{"formula": "+1% strained F–Si(O)–CH2–Si–Br dimer structure", "xc": "GGA-PBE", "E_strain + E_steric [eV per dimer]": 1.17, "electron removal energy [eV]": 5.35}
{"formula": "ZrGeSb", "sg": "P4/nmm", "xc": "GGA-PBE", "magnetic moment per atom [μB per atom]": 0.00}
{"formula": "ZrN-gated HfO2/SiO2 bilayer (1.8 nm/0.7 nm) containing 2 cap-plane Sc along with 3 O-plane and 4 contact-plane vacancies", "xc": "PBE", "threshold voltage (Vt) [V]": 0.502, "log10 of the gate leakage current density [A/cm²]": -4.95, "Φ_m,eff [eV]": 4.71, "W_sep [J/m²]": 6.81}
{"formula": "ThSb2 (thorium diantimonide)", "sg": "P4/nmm", "xc": "GGA-PBE", "ρ_calc [g/cm^3]": 8.83, "energy relative to competing phases [meV/atom]": -54, "cohesive energy of the solid [eV/atom]": 4.67, "DOS(E_F) [per eV per atom]": 0.40}
{"formula": "LaScO3 (lanthanum scandate)", "sg": "Imma", "xc": "PBEsol, harmonic", "lowest Γ-point optical phonon frequency (PBEsol, negative if imaginary) [cm-1]": 65, "GGA-PBEsol frequency of the top Gamma-point phonon excluding the LO shift [cm-1]": 685, "PBEsol frequency of the softest cell-doubling mode (negative values denote imaginary modes) [cm-1]": -84, "largest imaginary phonon frequency from PBEsol (shown as negative, 0 if none) [cm-1]": -84, "ω_max (PBEsol phonons) [cm-1]": 686}
{"formula": "Ba2Pd", "sg": "Fm-3m", "case": "(331) surface", "xc": "r2SCAN+rVV10", "WF [eV]": 2.36}
{"formula": "Re47Sn", "sg": "P-62m", "xc": "GGA-PBEsol", "ρ_calc [g/cm^3]": 20.95, "DOS(E_F) [per eV per atom]": 0.81}
{"formula": "PtB", "sg": "P-3m1", "xc": "GGA-PBE", "atomic volume [A^3/atom]": 12.8, "measured": "PtB (P63/mmc): volume = 9.91 Å³/atom (diffraction)"}
{"formula": "Zr2N2Se", "sg": "P-3m1", "xc": "PET-OMat, on slabs that it relaxed and DFT didn't", "area-weighted surface energy ⟨γ⟩ from the Wulff construction (MLIP-relaxed slabs, no DFT relaxation) [J/m²]": 0.84, "percentage of total facet area on the dominant form of the equilibrium habit, from slabs relaxed by a machine-learned force field (MLFF) alone [%]": 49, "flatness of the Wulff construction from ML-relaxed slabs without DFT relaxation": 1, "Wulff shape elongation (slabs relaxed with an MLIP only)": 1.05, "equilibrium morphology sphericity from slabs optimized solely with a machine learning force field": 0.87}
{"formula": "L12 TiPd3", "sg": "Pm-3m", "xc": "r²SCAN", "ρ_calc [g/cm^3]": 10.33, "energy relative to competing phases [meV/atom]": 9, "cohesive energy of the solid [eV/atom]": 4.90, "DOS(E_F) [per eV per atom]": 0.30}
{"formula": "4H-SiC crystal grown at 1500 °C (anion share 1) with Al incorporated at 10^18.7 cm⁻³", "xc": "HSE06 defect energies in mass action", "log₁₀ of the hole density in cm⁻³": 17.57, "log10 of the compensating charge concentration in cm⁻³": 13.65, "supersaturation Δμ [eV]": -0.382}
{"formula": "CsRh2As2(001)", "sg": "I4/mmm", "xc": "GGA-PBE", "surface energy per unit area [J/m²]": 0.23}
{"formula": "TiNiSb(110)", "sg": "F-43m", "xc": "PET-MAD, on a structure that it relaxed and DFT didn't", "E_ads(C) (MLIP relaxation and energy) [eV]": 2.63, "adsorption energy E_ads of CO (structure optimized and energy computed with a machine-learning interatomic potential) [eV]": -1.97, "adsorption energy difference E_ads(C) − E_ads(CO) from MLIP relaxations [eV]": 4.60}
{"formula": "NaYPo2", "sg": "P-3m1", "xc": "r2SCAN+rVV10", "atomic volume [A^3/atom]": 33.7}
{"formula": "HgF2", "sg": "P-3m1", "xc": "r2SCAN+rVV10", "atomic volume [A^3/atom]": 14.0, "measured": "HgF2 (Fm-3m): volume = 14.17 Å³/atom (diffraction)"}
{"formula": "GaCl (gallium monochloride)", "sg": "Cmcm", "xc": "r2SCAN+rVV10", "ΔH_f [eV/atom]": -0.79}